Calculated properties

| Compound | Space group | Case | experiment | Method | Remark | Result |
|---|---|---|---|---|---|---|
| In3N2P | P3m1 | - | - | hybrid DFT (HSE06) | - | electronic density of states near the Fermi level (within about 0.4 eV) 0.051 states/eV per atom |
| NbRh5(100) | Cmmm | slab thickness = 7.7 Å | - | hybrid DFT (HSE06) | - | electronic density of states near the Fermi level (within about 0.2 eV) 0.874 states/eV per atom |
| Ba2LaRuO6 | R-3 | - | Ba2LaRuO6 (P-1): ordered moment 1.96 μB (powder, for Ru, neutron diffraction) | r²SCAN+D3(BJ) | not the ground state | max. atomic spin moment ms 1.819 Bohr magnetons |
| epsilon-HFeO2 | Pmn21 | (100) surface, 8.3 Å film | - | hybrid DFT (HSE06) | - | net spin moment 1.25 μB per atom |